First-principles data

ordered Ge1.5Si1.5N4 (space group R3, no. 146), O_{N} defect (next to 3 Si), 1-in-16 replacement by PBE+D3(BJ) (remark: doubtful: it includes the strain energy of another functional's geometry) → substitution energy E_sub 0.56 eV
AgGaSeTe (space group P3m1) by PET-OMAD-S (machine-learned potential) → elastic modulus C44 12.20 GPa, Poisson's ratio (Hill) 0.407, longitudinal sound speed in the polycrystalline material 3.404 km/s, transverse elastic wave velocity in the polycrystal 1.349 km/s, Debye temperature from elastic wave velocities 162.3 K
zirconium digermanide (ZrGe2) (space group Cmcm, no. 63), (010) surface plane, film 14.9 angstroms in thickness by DFT (PBEsol) → specific surface energy 1.46 J/m^2
lithium calcium niobium oxide (Li2CaNb2O7) (space group Cmcm, no. 63) by MACE-MPA-0+D3(BJ) (machine-learned potential) → volume 11.7 Å³ per atom
copper(I) iodide (CuI) (space group P3m1, no. 156) by HSE06 hybrid DFT → computed minimum direct energy gap 2.848 eV [experiment: CuI (γ, F-43m): band gap 3.1 eV (direct)]
chromium(III) oxychloride (CrOCl), ultrathin sheet by HSE06 hybrid DFT → conduction band minimum below the vacuum level 4.00 eV
In3PAs2 (space group Imm2), (010) surface, 6.4 Å film by PW91 → computed minimum direct energy gap 1.021 eV [experiment: bulk In3PAs2 (alloy, F-43m): band gap 0.7 eV (0 K, transmission edge and photoluminescence)]
ZnGeN2 (space group P21/c), (010) surface, 12.7 Å film by DFT (PBEsol) → avg. NN distance rNN 1.868 Å, slab thickness d between the centres of the outermost atoms 11.27 Å, min. internuclear distance 1.743 Å
hafnium niobium nitride (HfNb8N9) (space group Imm2, no. 44), closely spaced impurity pair by DFT (PBEsol) → pair interaction energy E_int (negative values indicate attraction) 0.063 eV
ZrFePdSi2 (space group I-4m2), W substituting for Zr, 1 in 5 by DFT (PBE) → substitution energy E_sub 3.65 eV
hexagonal molybdenum disilicide(0001) surface, film 6.6 angstroms in thickness by DFT (PBEsol) → workfunction 4.28 eV [experiment: MoSi2 (I4/mmm): work function 4.73 eV]
ordered PtGe0.5Si0.5 (space group P21/m, no. 11) by PET-OMat-S (machine-learned potential) (remark: without LO-TO splitting) → highest Γ-point phonon frequency 375 cm-1
ordered Ba0.5Sr0.5Zr0.5Ti0.5O3 (space group Pmmm, no. 47) by MACE-MPA-0 (machine-learned potential) → arithmetic mean of the Voigt and Reuss shear moduli 89.08 GPa, Young's modulus (Voigt–Reuss–Hill average) 224.8 GPa, highest phonon frequency at q = 0 for the cell used in the calculation 744.1 cm-1, Poisson's ratio (Hill) 0.262, longitudinal sound speed in the polycrystalline material 7.080 km/s, transverse elastic wave velocity in the polycrystal 4.021 km/s
cubic CsHgCl3 (space group Pm-3m) by DFT (PBE) (remark: doubtful) → longitudinal sound speed in the polycrystalline material 2.968 km/s, transverse elastic wave velocity in the polycrystal 1.442 km/s, Debye temperature from elastic wave velocities 152.7 K
ZrSnS4 (space group Imma), (110) surface, 5.1 Å film by HSE06@PBE → computed energy band gap 1.91 eV
Li2BaMgP2O8 (space group P-3, no. 147), As_{P} defect, 1-in-6 replacement by HSE06@PBE → computed maximum bandgap in the neighbourhood of the Fermi energy 6.935 eV, computed ε(lowest unoccupied) − ε(highest occupied) 6.935 eV
ordered Al0.25In0.75N (space group P-43m, no. 215) by r2SCAN+D4 → ΔE_mix vs. F-43m InN and F-43m AlN 37.95 meV/atom
ordered Hg0.125Zn0.875Se0.125S0.875 (space group Pm, no. 6) by DFT (PBE) → mean S–neighbor distance (4 nearest neighbors) 2.398 Å, mean Se–neighbor distance (4 nearest neighbors) 2.463 Å
ordered Sr0.5Ca0.5S0.5Te0.5 (space group R3m, no. 160) by DFT (PBE) → unit-cell parameter a 4.385 Å, cell parameter along the c axis 21.72 Å, crystallographic density Dx 3.957 g cm⁻³, avg. NN distance rNN 3.039 Å, min. internuclear distance 2.975 Å
TaNbN2 (space group P-6m2), (11-20) surface, 4.4 Å film by DFT (PBE) → near-Fermi-level density of states (DOS, window half-width ≈ 0.2 eV) 0.894 states/eV per atom
tantalum tin sulfide (TaSnS4) (space group P2/m, no. 10), ultrathin sheet, 1-layer by rev-vdW-DF2 → workfunction 5.99 eV
Bi3SbTe6, ultrathin sheet by optB86b-vdW → ionization potential 5.46 eV
copper manganese antimonide (CuMnSb) (space group I-4m2, no. 119), neutral V_{Sb} defect, simulation box of 24 atoms by HSE06 hybrid DFT → total spin moment ms of the cell 0.234 μB, max. atomic spin moment ms 4.360 μB
GeSi5(010) surface (space group Imm2, no. 44), film thickness: 11.6 Å, termination: H by r2SCAN meta-GGA (remark: doubtful: it includes the strain energy of another functional's geometry) → surface energy referenced to the bulk and molecular H2 0.150 J/m^2